Q: What does r2SCAN+rVV10 give for trigonal tin vanadium iodide (SnV2I6) (#164)?
A: The E_form is -0.72 eV per atom.

Q: What does DFT-r2SCAN give for RbBiO3 (Fd-3m)?
A: The B0 is 92 GPa.

Task: estimate the DFT-r2SCAN result for orthorhombic tantalum niobium lead selenide (Ta2Nb2PbSe) (#51).
Answer: mass density 11.31 g/cc, energy of cohesion 5.93 eV per atom and density of states at the Fermi level 0.493 per eV per atom

Task: estimate the r2SCAN+rVV10 result for rhombohedral Ca3Al2As2Se2 (#166).
Answer: calculated minimum direct band gap 1.66 eV

Task: estimate the DFT-r2SCAN result for the (50-52) surface plane of rhombohedral barium lanthanum oxide (Ba24LaO25) (#166).
Answer: Ead of H using r²SCAN 0.41 eV

Q: What does r2SCAN+rVV10 give for tetragonal MgIn8 intermetallic (#139)?
A: The E_form is -0.03 eV per atom.

Q: What does DFT-r2SCAN give for Pt4CuAl (Cmmm)?
A: The modulus of rigidity is 79 GPa and the tensile modulus is 212 GPa.

Q: What does band alignment in G0W0 (on r2SCAN's bands) give for the (100) surface plane of orthorhombic MoO2Cl2 (#36)?
A: The ionization energy (G0W0) is 9.32 eV and the E_vac − E_CBM (G0W0, most stable face) is 5.22 eV.

Q: What does DFT-r2SCAN give for monoclinic bismuth oxide (BiO2) (#14)?
A: The B0 is 97 GPa.

Task: estimate the DFT-r2SCAN result for monoclinic scandium zirconium carbide (ScZr5C6) (#12).
Answer: E_form -0.91 eV per atom

Q: What does r2SCAN+rVV10 give for tetragonal cesium potassium nickel fluoride (Cs2K2Ni3F10) (#139)?
A: The area-weighted mean surface energy from the Wulff construction is 0.36 J/m², the surface area fraction of the dominant form on the equilibrium crystal shape is 62 %, the flatness of the Wulff construction is 3.11, the Wulff shape elongation is 1, the degree of sphericity of the equilibrium crystal habit is 0.72 and the 5 nm particle formation energy is -2.644 eV per atom.

Q: What does MS2 give for triclinic Sr3Zn3Ge4O14 (#1)?
A: The magnetization M is 0.00 μ_B/atom.

Task: estimate the r2SCAN+U result for CoTiO3 (R-3).
Answer: B0 194 GPa

Task: estimate the DFT-r2SCAN result for the (010) surface plane of triclinic ordered Na1.5Li0.5Mo3Se4 (#2).
Answer: E_vac − E_VBM 3.46 eV

Q: What does r2SCAN+rVV10 give for the (101) surface plane of triclinic magnesium tin telluride (Mg22SnTe24) (#1) (remark: may be polar)?
A: The E_surf is 0.57 J/m².

Q: What does DFT-r2SCAN give for monoclinic lutetium hafnium vanadium oxide (Lu7HfV8O24) (#6)?
A: The B0 is 202 GPa.

Task: estimate the r2SCAN+rVV10 result for the (01-12) surface plane of rhombohedral (CS2)(S12) (#166).
Answer: E_vac − E_VBM 6.11 eV

Task: estimate the DFT-r2SCAN result for hexagonal SrPd7 intermetallic (#194).
Answer: mean atomic volume 16.5 A^3/atom

Task: estimate the DFT-r2SCAN result for the (011) surface plane of monoclinic Sc4Zr2Cu8Be12Zn3 (#12).
Answer: E_surf 2.01 J/m²

Task: estimate the DFT-r2SCAN result for Sc2IF5 (Cmmm).
Answer: modulus of rigidity 20 GPa and tensile modulus 52 GPa

Q: What does r2SCAN+rVV10 give for orthorhombic CuGeO3?
A: The calculated electronic band gap is 1.65 eV.
Experiment gives it an optical gap of 3.5 eV (roughly, at an unstated temperature, from the absorption edge).

Task: estimate the RPBE result for the (111) surface plane of cubic Co7Ni intermetallic (#225) (slab: large).
Answer: E_ads of H2O (RPBE) -0.10 eV, E_ads of NH3 (RPBE) -0.44 eV and H2O adsorption energy minus NH3 adsorption energy using the RPBE functional 0.34 eV

Task: estimate the DFT-r2SCAN result for tetragonal Hf2ZrGeO8 (#121).
Answer: mass density 8.26 g/cc, formation energy ΔEcp relative to the most competing phases 11 meV per atom and energy of cohesion 7.04 eV per atom

Task: estimate the r2SCAN+rVV10 result for the (0001) surface plane of trigonal Ga2AlGe3As3O18 (#149).
Answer: semilocal ionization energy 9.59 eV and depth of the conduction band minimum below the vacuum level in semilocal DFT 6.70 eV

Q: What does r2SCAN0 give for monoclinic calcium magnesium fluoride (CaMg2F6) (#12)?
A: The E_form is -4.03 eV per atom.

Task: estimate the DFT-HSE06 result for hexagonal Ge3SbN3S3 (#173).
Answer: calculated electronic band gap 3.29 eV

Task: estimate the DFT-r2SCAN result for the (11-20) surface plane of rhombohedral Zn13InAsS13 (#146).
Answer: E_surf 0.69 J/m²

Q: What does r2SCAN+rVV10 give for the (-112) surface plane of triclinic K2PbSnIBrCl4 (#2)?
A: The E_vac − E_VBM is 5.94 eV.

Task: estimate the DFT-r2SCAN result for Na2Sr4(O2)5 (C2/m).
Answer: magnetization M 0.00 μ_B/atom

Q: What does DFT-r2SCAN give for trigonal Mn2Ru3Sn intermetallic (#164)?
A: The B0 is 202 GPa.

Q: What does DD-r2SCANH with spin-orbit coupling give for trigonal lutetium gold oxide (LuAu3O6) (#164)?
A: The DD-r2SCANH minimum direct gap minus fundamental gap is 0.24 eV.

Q: What does r2SCAN+rVV10 give for monoclinic SbP9 (#11)?
A: The magnetization M is 0.00 μ_B/atom.